First-principles data

B5N4P (I-4), +1.6% uniaxial strain along [001] by PET-OMat-S (machine-learned potential) => mean κ_lat (T = 300 K) 161.0 W m⁻¹ K⁻¹, in-plane (⊥ c) lattice thermal conductivity at 300 K 160.0 W m⁻¹ K⁻¹, lattice contribution to the c-axis thermal conductivity at 300 K 163.0 W m⁻¹ K⁻¹, mean κ_lat of the monoisotopic crystal at T = 300 K 183.0 W m⁻¹ K⁻¹
rhombohedral Mg2HgZnTe4 (R3m, #160) by DFT-PBEsol (remark: doubtful) => mean κ_lat (T = 300 K) 2.112 W m⁻¹ K⁻¹, lattice contribution to the c-axis thermal conductivity at 300 K 1.076 W m⁻¹ K⁻¹, mean κ_lat of the monoisotopic crystal at T = 300 K 2.145 W m⁻¹ K⁻¹
tetragonal MgPb2S2Se (I4/mmm, #139), at p = 4 GPa by PET-OMAD-S (machine-learned potential) => mean κ_lat (T = 300 K) 3.405 W m⁻¹ K⁻¹, in-plane (⊥ c) lattice thermal conductivity at 300 K 3.754 W m⁻¹ K⁻¹, lattice contribution to the c-axis thermal conductivity at 300 K 2.707 W m⁻¹ K⁻¹, mean κ_lat of the monoisotopic crystal at T = 300 K 3.415 W m⁻¹ K⁻¹
monoclinic AuSbO4 (C2/c, #15) by DFT-r2SCAN (remark: doubtful) => mean κ_lat (T = 300 K) 14.36 W m⁻¹ K⁻¹, mean κ_lat of the monoisotopic crystal at T = 300 K 14.39 W m⁻¹ K⁻¹
Mg3ZnO4 (Pm-3m), at 20 GPa by PET-OMat-S+D3(BJ) (machine-learned potential) => mean κ_lat (T = 300 K) 49.14 W m⁻¹ K⁻¹, mean κ_lat of the monoisotopic crystal at T = 300 K 53.36 W m⁻¹ K⁻¹
tetragonal ordered Mg0.5Zn0.5O (P4/mmm, #123) by DFT-r2SCAN => mean κ_lat (T = 300 K) 20.53 W m⁻¹ K⁻¹, in-plane (⊥ c) lattice thermal conductivity at 300 K 20.71 W m⁻¹ K⁻¹, lattice contribution to the c-axis thermal conductivity at 300 K 20.16 W m⁻¹ K⁻¹, mean κ_lat of the monoisotopic crystal at T = 300 K 21.08 W m⁻¹ K⁻¹
monoclinic Sc2Ti2O7 (C2/m, #12) by DFT-PBEsol (remark: doubtful: two programs disagree under PBEsol) => mean κ_lat (T = 300 K) 6.527 W m⁻¹ K⁻¹, mean κ_lat of the monoisotopic crystal at T = 300 K 6.536 W m⁻¹ K⁻¹
Ge7Sn9 (P3m1) by DFT-r2SCAN (remark: doubtful; metallic, and in good metals electrons carry most of the heat; the lattice part leaves out scattering by electrons, so may be too high) => mean κ_lat (T = 300 K) 16.13 W m⁻¹ K⁻¹, in-plane (⊥ c) lattice thermal conductivity at 300 K 18.33 W m⁻¹ K⁻¹, mean κ_lat of the monoisotopic crystal at T = 300 K 17.18 W m⁻¹ K⁻¹
monoclinic CsSbO2 (C2/c, #15) by PET-OMat-S (machine-learned potential) => mean κ_lat (T = 300 K) 0.925 W m⁻¹ K⁻¹, mean κ_lat of the monoisotopic crystal at T = 300 K 0.925 W m⁻¹ K⁻¹
rhombohedral Al2O3 (aluminum oxide) (R-3, #148) by PET-OMAD-S+D3(BJ) (machine-learned potential) => mean κ_lat (T = 300 K) 25.77 W m⁻¹ K⁻¹, in-plane (⊥ c) lattice thermal conductivity at 300 K 28.66 W m⁻¹ K⁻¹, lattice contribution to the c-axis thermal conductivity at 300 K 20.00 W m⁻¹ K⁻¹, mean κ_lat of the monoisotopic crystal at T = 300 K 25.80 W m⁻¹ K⁻¹; vs lab value: Al2O3 (corundum (sapphire), R-3c): thermal conductivity 36 W/(m K) (298 K); Al2O3 (corundum, R-3c): thermal conductivity 0.3 W/(cm K), or 30 W/(m K) (in the basal plane, 298 K); Al2O3 (sapphire, R-3c): thermal conductivity 35 W/(m K) (single crystal, along c, 311 K, high vacuum apparatus)
trigonal GaAl2P3 (P31m, #157) by PET-MAD-S 1.6 (machine-learned potential) => mean κ_lat (T = 300 K) 41.47 W m⁻¹ K⁻¹, in-plane (⊥ c) lattice thermal conductivity at 300 K 43.56 W m⁻¹ K⁻¹, lattice contribution to the c-axis thermal conductivity at 300 K 37.30 W m⁻¹ K⁻¹, mean κ_lat of the monoisotopic crystal at T = 300 K 42.43 W m⁻¹ K⁻¹
thortveitite (Sc2Si2O7) (C2/m) by DFT-PBEsol (remark: doubtful: two programs disagree under PBEsol) => mean κ_lat (T = 300 K) 8.681 W m⁻¹ K⁻¹, mean κ_lat of the monoisotopic crystal at T = 300 K 8.693 W m⁻¹ K⁻¹; vs lab value: thermal conductivity 9.3 W/(m K) (polycrystal, 295 K, steady-state thermoreflectance)
α-tin(II) sulfide (Pnma, #62), [001] axis strained uniaxially by +2% by PET-OMat-S (machine-learned potential) => mean κ_lat (T = 300 K) 1.731 W m⁻¹ K⁻¹, mean κ_lat of the monoisotopic crystal at T = 300 K 1.763 W m⁻¹ K⁻¹; vs lab value: unstrained SnS (Pnma): thermal conductivity 2.42 W/(m K) (single crystal, 300 K, light flash and DSC)
rhombohedral InGa2AlP4 (R3m, #160) by PET-MAD-S 1.6 (machine-learned potential) => mean κ_lat (T = 300 K) 30.55 W m⁻¹ K⁻¹, in-plane (⊥ c) lattice thermal conductivity at 300 K 36.81 W m⁻¹ K⁻¹, lattice contribution to the c-axis thermal conductivity at 300 K 18.04 W m⁻¹ K⁻¹, mean κ_lat of the monoisotopic crystal at T = 300 K 31.30 W m⁻¹ K⁻¹
CsLuSe2 (P-3m1) by PET-OMat-S (machine-learned potential) => mean κ_lat (T = 300 K) 1.964 W m⁻¹ K⁻¹, in-plane (⊥ c) lattice thermal conductivity at 300 K 2.346 W m⁻¹ K⁻¹, lattice contribution to the c-axis thermal conductivity at 300 K 1.201 W m⁻¹ K⁻¹, mean κ_lat of the monoisotopic crystal at T = 300 K 1.976 W m⁻¹ K⁻¹
CuBS2 (I-42d), +1.5% uniaxial strain along [001] by PET-MAD-S 1.6+D3(BJ) (machine-learned potential) => mean κ_lat (T = 300 K) 11.69 W m⁻¹ K⁻¹, in-plane (⊥ c) lattice thermal conductivity at 300 K 10.99 W m⁻¹ K⁻¹, lattice contribution to the c-axis thermal conductivity at 300 K 13.08 W m⁻¹ K⁻¹, mean κ_lat of the monoisotopic crystal at T = 300 K 11.86 W m⁻¹ K⁻¹
chalcopyrite CuAlS2 (I-42d) by PET-MAD-S 1.6 (machine-learned potential) => mean κ_lat (T = 300 K) 5.274 W m⁻¹ K⁻¹, in-plane (⊥ c) lattice thermal conductivity at 300 K 5.320 W m⁻¹ K⁻¹, lattice contribution to the c-axis thermal conductivity at 300 K 5.182 W m⁻¹ K⁻¹, mean κ_lat of the monoisotopic crystal at T = 300 K 5.293 W m⁻¹ K⁻¹
AlBN2 (P-4m2), at 10 GPa by PET-OMat-S (machine-learned potential) => mean κ_lat (T = 300 K) 128.6 W m⁻¹ K⁻¹, in-plane (⊥ c) lattice thermal conductivity at 300 K 138.8 W m⁻¹ K⁻¹, lattice contribution to the c-axis thermal conductivity at 300 K 108.2 W m⁻¹ K⁻¹, mean κ_lat of the monoisotopic crystal at T = 300 K 131.8 W m⁻¹ K⁻¹
orthorhombic ordered Ga0.4Al0.6N (Imm2, #44), at p = 15 GPa by PET-OMat-S (machine-learned potential) => mean κ_lat (T = 300 K) 126.2 W m⁻¹ K⁻¹, mean κ_lat of the monoisotopic crystal at T = 300 K 135.2 W m⁻¹ K⁻¹
BeZnS2 (P-4m2) by DFT-r2SCAN => mean κ_lat (T = 300 K) 27.46 W m⁻¹ K⁻¹, in-plane (⊥ c) lattice thermal conductivity at 300 K 31.13 W m⁻¹ K⁻¹, lattice contribution to the c-axis thermal conductivity at 300 K 20.12 W m⁻¹ K⁻¹, mean κ_lat of the monoisotopic crystal at T = 300 K 30.08 W m⁻¹ K⁻¹
trigonal ordered MgSe0.5S0.5 (P3m1, #156), (3,3) superlattice by DFT-r2SCAN => mean κ_lat (T = 300 K) 14.53 W m⁻¹ K⁻¹, in-plane (⊥ c) lattice thermal conductivity at 300 K 18.25 W m⁻¹ K⁻¹, lattice contribution to the c-axis thermal conductivity at 300 K 7.102 W m⁻¹ K⁻¹, mean κ_lat of the monoisotopic crystal at T = 300 K 15.52 W m⁻¹ K⁻¹
tetragonal ordered Ge0.5Si0.5O2 (I41md, #109) by PET-OMat-S+D3(BJ) (machine-learned potential) => mean κ_lat (T = 300 K) 28.47 W m⁻¹ K⁻¹, in-plane (⊥ c) lattice thermal conductivity at 300 K 24.47 W m⁻¹ K⁻¹, lattice contribution to the c-axis thermal conductivity at 300 K 36.48 W m⁻¹ K⁻¹, mean κ_lat of the monoisotopic crystal at T = 300 K 29.44 W m⁻¹ K⁻¹
Mg2ZnO3 (P-6m2) by PET-OMAD-S (machine-learned potential) => mean κ_lat (T = 300 K) 22.23 W m⁻¹ K⁻¹, in-plane (⊥ c) lattice thermal conductivity at 300 K 18.52 W m⁻¹ K⁻¹, lattice contribution to the c-axis thermal conductivity at 300 K 29.66 W m⁻¹ K⁻¹, mean κ_lat of the monoisotopic crystal at T = 300 K 23.00 W m⁻¹ K⁻¹
t-hafnia, ε_biax = -2.4% in the (001) plane by PET-OMAD-S (machine-learned potential) => mean κ_lat (T = 300 K) 6.314 W m⁻¹ K⁻¹, in-plane (⊥ c) lattice thermal conductivity at 300 K 7.009 W m⁻¹ K⁻¹, lattice contribution to the c-axis thermal conductivity at 300 K 4.924 W m⁻¹ K⁻¹, mean κ_lat of the monoisotopic crystal at T = 300 K 6.323 W m⁻¹ K⁻¹; vs lab value: unstrained HfO2 (monoclinic, P21/c): thermal conductivity 1.67 W/(m K) (311 K); unstrained HfO2 (phase not stated): thermal conductivity 1.14 W/(m K) (298 to 698 K)